tetragonal beryllium magnesium cadmium selenide Be₂MgCdSe₄ (I-4) | r²SCAN | V/N: 21.7 Å3/atom
HfMoSi (Fmmm) | r²SCAN+SOC | V/N: 16.1 Å3/atom
MgHgTe2 (P-4m2) | r²SCAN | V/N: 34.6 Å3/atom
orthorhombic iridium platinum silicide IrPtSi₂ (Pmn2₁) | r²SCAN | V/N: 14.6 Å3/atom
orthorhombic lithium tantalum niobium oxide Li₂TaNbO₆ (Amm2), biaxial ε∥ = -0.5%, (001) plane | AM05 | V/N: 14.2 Å3/atom
cubic sodium yttrium ruthenium hydride NaYRuH₆ (F-43m), biaxial ε∥ = -0.8%, (111) plane | vdW-DF3-opt2 | V/N: 9.3 Å3/atom
zinc blende SiGe (F-43m), biaxial ε∥ = +1.2%, (111) plane | LC-ωPBE | V/N: 20.8 Å3/atom
trigonal Zn₂SSe (P3m1), +0.75% axial strain in the [0001] direction | Stillinger-Weber (force field) | V/N: 21.5 Å3/atom
cubic nickel silicide Ni₂Si (Fm-3m) | r²SCAN+rVV10 | V/N: 12.1 Å3/atom [observed: Ni2Si (P63/mmc): volume = 10.51 Å³/atom (diffraction)]
Ti2NbW3N6 (R3) | r²SCAN+SOC | V/N: 10.0 Å3/atom
Ba3HfZrTiO9 (P3m1), +1% biaxial strain in the (0001) plane | HSE | V/N: 14.1 Å3/atom
tetragonal CdSiBi₂ (I-42d) | r²SCAN+SOC | V/N: 34.0 Å3/atom